Ta₆PdPt [Pm-3] by MACE-MPA-0 (machine-learned potential) -> volume 17.1 A^3/atom
C4H12I4N2 [P-1], at 9 GPa by HSE06+D3 -> volume 10.6 A^3/atom; vs experiment: C4H12I4N2 (P-1) at ambient pressure: volume = 14.74 Å³/atom (295 K, diffraction)
2H-Si by r2SCAN -> volume 20.2 A^3/atom; vs experiment: Si (Fd-3m): volume = 20.02 Å³/atom (298 K, diffraction)
PbAsSe [Pnna] by rev-vdW-DF2 -> volume 29.5 A^3/atom
In5PSb4 [I-4], at 3 GPa by PET-OMAD-S (machine-learned potential) -> volume 30.6 A^3/atom
Ti5WV4 [P4/mmm], at 4 GPa by PBEsol -> volume 14.5 A^3/atom
Sn₄Si₂TeSe [P-6m2] by HSE06 -> volume 24.8 A^3/atom
MgCo₆GaC₂ [Fm-3m], ε_[111] = -3%, uniaxial by PBEsol -> volume 10.1 A^3/atom
CoIn₂PbO₆ [R3] by r2SCAN -> volume 12.6 A^3/atom
FeCo₂B [Pnma], +1.2% (010) biaxial strain by r2SCAN -> volume 9.6 A^3/atom
Rh₃IrAl₄ [P4/mmm] by r2SCAN -> volume 13.3 A^3/atom
LuHBrI [P-3m1] by PET-MAD-S 1.6+D3(BJ) (machine-learned potential) -> volume 22.7 A^3/atom
Sn₅C₄O [Immm], +3% (001) biaxial strain by r2SCAN+SOC -> volume 14.5 A^3/atom
LiGeBiS₃ [P3m1] by HSE06 -> volume 21.2 A^3/atom
MnBi₂FeO₆ [R-3] by MACE-MPA-0 (machine-learned potential) -> volume 12.6 A^3/atom
Ti₂CuAl₂ [I4mm], +2% (001) biaxial strain by PBEsol -> volume 15.0 A^3/atom
Hf3Ta2N5 [C2/m], +2.4% biaxial strain in the (001) plane by r2SCAN -> volume 11.5 A^3/atom
As8O8Te3S [P4/mmm] by PBEsol -> volume 14.9 A^3/atom
1T-NbTe₂ [P-3m1] by LDA -> volume 24.5 A^3/atom; vs experiment: NbTe2 (C2/m): volume = 26.20 Å³/atom (diffraction)
NaRuFeP2 [F222], I-4m2 order by r2SCAN -> volume 14.5 A^3/atom
TaRh [Pmma] by r2SCAN -> volume 15.6 A^3/atom
chalcopyrite CuBSe2 [I-42d] by SOGGA11 -> volume 16.8 A^3/atom
PAt3 [R-3] by r2SCAN+D3(BJ) -> volume 41.0 A^3/atom
Ge₃Si [C2/m], ε_[100] = +0.5%, uniaxial by r2SCAN -> volume 22.1 A^3/atom